Computed values

| Compound | Symmetry | Theory | Volume [Å³/atom] | measured |
|---|---|---|---|---|
| CsCl-type CoSi | Pm-3m | r2SCAN | 11 | - |
| CsSrP | No. 129 | r2SCAN | 39 | - |
| KCoO2 | No. 129 | r2SCAN | 14 | volume 14.36 Å³/atom (diffraction) |
| LaCoO2F | No. 123 | r2SCAN | 12 | - |
| calcite-type FeBO3 | R-3c | r²SCAN+U | 9 | volume 8.95 Å³/atom (diffraction) |
| MnPdTe | F-43m | r2SCAN | 21 | - |
| MnSbO | No. 129 | r²SCAN+rVV10 | 19 | - |
| RaSrB2O5 | No. 125 | r2SCAN | 13 | - |
| Sc2CBr | No. 194 | r2SCAN | 17 | - |
| Sc2N | No. 166 | r2SCAN | 16 | - |